First-principles data

Al3GaInSb5 (R3m), -1.5% biaxial strain in the (0001) plane / PBEsol (remark: doubtful: the gap is so narrow that the bands may be inverted) / electron effective mass: 0.05 m_e
Ga3InBAs5 (R3m), at 2 GPa / r2SCAN / density of states within about 0.2 eV of the Fermi level: 0.026 states/eV per atom
36H-SiC (P3m1), +1% biaxial strain in the (0001) plane, other dimensions held / HISS / theoretical band gap: 3.20 eV [measured: unstrained SiC (6H, P63mc): band gap = 2.86 eV (300 K)]
A15 SnV3 (Pm-3n), -3.6% uniaxial strain along [111] / PBEsol / volume: 14.6 Å³/atom [measured: unstrained SnV3 (Pm-3n): volume = 15.23 Å³/atom (diffraction)]
C2H7N3S2 (P-1), at 1 GPa / PET-OMAD-S+D3(BJ) (machine-learned potential) / volume: 8.6 Å³/atom
MnTaSe5 (P21/m), +1.5% uniaxial strain along [010], other dimensions held / PBEsol+DMFT (remark: not the ground state) / largest lasting moment of a d shell in the paramagnet: 3.692 μB / largest instantaneous moment of a d shell: 3.843 μB
W3CAs (Cmcm) / PBEsol / density of states within about 0.2 eV of the Fermi level: 0.623 states/eV per atom
MnIn3Cd2S8 (R-3m) / LDA / density of states within about 0.4 eV of the Fermi level: 0.300 states/eV per atom / spin polarisation near the Fermi level: -66.15 % / largest spin moment on one atom: 2.107 μB
Sn2Cd2La3 (Immm) / r2SCAN / density: 6.694 g/cm³ / mean distance to the nearest neighbour: 3.048 Å / lattice constant a: 4.608 Å / lattice constant b: 4.650 Å / lattice constant c: 20.35 Å / mean distance from the Cd site to its 3 nearest neighbours: 2.800 Å
chromium(III) nitride (P63/mmc), -1% uniaxial strain along [1-100] / MACE-MPA-0 (machine-learned potential) / volume: 8.1 Å³/atom [measured: unstrained CrN (Fm-3m): volume = 8.92 Å³/atom (diffraction)]
AuNi3C (Pm-3m) / HSE06 / magnetic moment: 0.20 μB/atom
Mn2B (I4/mcm), +3% biaxial strain in the (001) plane / PBEsol / volume: 8.8 Å³/atom [measured: unstrained Mn2B (I4/mcm): volume = 9.29 Å³/atom (diffraction)]
C5H5NSe3 (P-1) / r2SCAN+D3(BJ) / hole mass (harmonic mean over directions): 2.654 m_e / shear modulus (Hill average): 6.42 GPa / Young's modulus (Hill average): 16.23 GPa / Poisson's ratio (Hill average): 0.263
AgY5Se8 (I-4) / PBEsol (remark: doubtful) / hole mass (harmonic mean over directions): 1.840 m_e
Zn2IrSc3 (I4/mmm), I4/mmm order with 56% unlike pairs / LDA (remark: doubtful: it includes the strain energy of another functional's geometry) / formation energy: -0.60 eV/atom
WIr3O8 (Immm) / LDA / density of states within about 0.4 eV of the Fermi level: 0.445 states/eV per atom / spin polarisation near the Fermi level: 0.51 % / largest spin moment on one atom: 0.073 μB